Simulation summary

* HfZr4N [P-1]: DFT-HSE06 calculated band gap Eg 0.0 eV
* W5Mo(110) [P4/mmm], 6.7 Å film: DFT-PBEsol calculated band gap Eg 0.0 eV
* CaScBi2 [R-3m], (10-10) surface, 12.2 Å film: DFT-HSE06 calculated band gap Eg 0.0 eV
* YScCu2O2Se2 [P4mm]: DFT-HSE06 calculated band gap Eg 2.2 eV
* Cs3AgAuI [C2/c]: DFT-r2SCAN calculated band gap Eg 1.9 eV
* In2Te, (110) film, about 12 Å thick: DFT-r2SCAN calculated band gap Eg 0.0 eV
* Zr2TiNbN4 [P4mm]: rev-vdW-DF2 calculated band gap Eg 0.0 eV
* Cs2AgNbS4(010) [Fddd], 7.0 Å film: DFT (LDA) calculated band gap Eg 2.2 eV
* Pt2ZnGa2(100) [P4/mbm], 6.9 Å film: DFT-HSE06 calculated band gap Eg 0.0 eV
* Zr5Fe4Rh [P4/mmm], (110) surface, 8.9 Å film: HSE03 calculated band gap Eg 0.0 eV
* SrNbNO2(100) [I4cm], 11.1 Å film: DFT-r2SCAN calculated band gap Eg 2.2 eV [lab value: bulk SrNbNO2 (alloy, I4/mcm): band gap 1.9 eV (optical absorption edge)]
* Bi2Pd [Fm-3m]: DFT-PBEsol calculated band gap Eg 0.0 eV [lab value: Bi2Pd (α, C2/m): band gap 0 eV (a metal, no gap)]
* BaCa [P4/nmm], (001) surface, 9.0 Å film: HISS calculated band gap Eg 0.0 eV
* Nb8Pt [Fmmm]: DFT-PBEsol calculated band gap Eg 0.0 eV
* Ir2NiGe4, thin film exposing the (001) face, about 11 Å thick (on the ordered crystal's own axes), with Co for the outermost Ir: HISS calculated band gap Eg 0.0 eV
* Ca4Au3Zn [Pmm2]: optB88-vdW calculated band gap Eg 0.0 eV
* Sr2Cd2P3 [C2/m]: PBEsol+D3(BJ) calculated band gap Eg 0.3 eV
* ZrSnS4 [Cm], atomically thin sheet, 1 layer: TM calculated band gap Eg 0.5 eV
* TlInF3 [C2/m]: vdW-DF-cx calculated band gap Eg 2.0 eV
* CaZnPtGe2 [I-4m2]: r²SCAN+SOC calculated band gap Eg 0.0 eV
* CaCdPH [P63mc], (11-20) surface, 6.3 Å film: DFT-HSE06 calculated band gap Eg 2.0 eV
* Mo3CrC4 [Imm2], (100) surface, 7.1 Å film: DFT-PBEsol calculated band gap Eg 0.0 eV
* Ba2MgS2I2 [I4/mmm]: DFT-HSE06 calculated band gap Eg 3.3 eV
* Ti2NbSn(110) [Ama2], 10.7 Å film: DFT-r2SCAN calculated band gap Eg 0.0 eV